SCAN gives Ga₄Mn (Im3̄m) a calculated bandgap of 0.00 eV. Measurements on it find a band gap of 0 eV (a metal, no gap).
SCAN predicts that Ge₂SiSn (P4̄m2) has a calculated bandgap of 0.00 eV.